Simulation summary

According to PBEsol, Cd4SSeTe2 (Pm) (+3% biaxial strain in the (001) plane) has a longest center-to-vertex distance in the Te coordination polyhedron of 2.866 Å and a strain perpendicular to the (001) plane of -3.231 %.
At the rSCAN level, Ta3SbN4O4 (Cm) shows an average volume per atom of 13.5 Å^3/atom.
At the rev-vdW-DF2 level, SrAl2Te4 (I422) shows a Hill-averaged shear modulus GH of 17.38 GPa, a modulus of elasticity (Hill average) of 43.36 GPa, a stiffness matrix element C11 of 39.28 GPa, a stiffness matrix element C12 of 22.40 GPa and a stiffness matrix element C13 of 16.02 GPa.
At the r2SCAN level, rhombohedral HgRuP2 (R3m, rhombohedral) (at a pressure of 3 GPa) shows a unit-cell edge length a of 3.802 Å, a c-axis length of 19.27 Å, a crystal density of 7.510 g cm⁻³, an average nearest-neighbor distance of 2.275 Å, a shortest Hg–X distance (X in the first shell) of 2.484 Å and a longest center-to-vertex distance in the Hg coordination polyhedron of 2.541 Å.
At the PBE+U level, rutile VO2 (P4_2/mnm, tetragonal) (ISPIN = 1) shows a DOS near EF (about ±0.4 eV) of 0.558 states/eV per atom.
At the r2SCAN level, cubic Hg2VO4 (Fd-3m, cubic) shows a total magnetic moment per atom of 0.00 μB/atom.
According to PBEsol, tetragonal Sr2ZrVO6 (P4/mmm, tetragonal) (+4.5% (001) biaxial strain) has a total magnetic moment per atom of 0.10 μB/atom.
At the PBE level, triclinic Be10ZnCdO12 (P1, triclinic) (+1% (010) biaxial strain) shows a unit-cell edge length a of 5.443 Å, a unit-cell edge length b of 5.366 Å, a c-axis length of 7.766 Å, a crystal density of 3.873 g cm⁻³, an average nearest-neighbor distance of 1.678 Å and a shortest Be–X distance (X in the first shell) of 1.576 Å.
At the PBEsol level, monoclinic AuCu5Sn6 (C2/m, monoclinic) (+1.5% [100] uniaxial strain) shows a unit-cell edge length a of 21.93 Å, a unit-cell edge length b of 4.113 Å, a c-axis length of 5.090 Å, a crystal density of 8.875 g cm⁻³, an average nearest-neighbor distance of 2.613 Å and a shortest Au–X distance (X in the first shell) of 2.545 Å.
According to r2SCAN, tetragonal CrMoO6 (P4/mmm, tetragonal) has a DOS near EF (about ±0.2 eV) of 0.355 states/eV per atom and a largest local magnetic moment (spin contribution) of 1.019 μB.
At the PET-OMAD-S (machine-learned potential) level, orthorhombic Ca2Hf2SiCl5 (Immm, orthorhombic) shows a formation energy of -1.59 eV/atom.
At the PBE level, rhombohedral NaErS2 (R-3m, rhombohedral) shows a total magnetic moment per atom of 0.75 μB/atom.
At the MACE-MPA-0 (machine-learned potential) level, tetragonal InCuO (P4_222, tetragonal) shows an average volume per atom of 18.7 Å^3/atom.
At the PBE level, monoclinic Fe7Co6Ni (P2/m, monoclinic) ((001) biaxial strain, ε∥ = +1%, ε⊥ = 0) shows an average nearest-neighbor distance of 2.470 Å, a shortest Co–X distance (X in the first shell) of 2.465 Å and a longest center-to-vertex distance in the Co coordination polyhedron of 2.495 Å.
At the PBE level, monoclinic ordered In0.25Ga0.75N (Pm, monoclinic) (-1% [010] uniaxial strain) shows a unit-cell edge length a of 5.392 Å, a unit-cell edge length b of 3.268 Å, a c-axis length of 5.772 Å, a crystal density of 6.205 g cm⁻³, an average nearest-neighbor distance of 1.983 Å and a shortest Ga–X distance (X in the first shell) of 1.924 Å.
In the lab, Rh (Fm-3m) shows a volume of 13.75 Å³/atom (diffraction). At the PBEsol level, fcc Rh shows an average volume per atom of 13.5 Å^3/atom.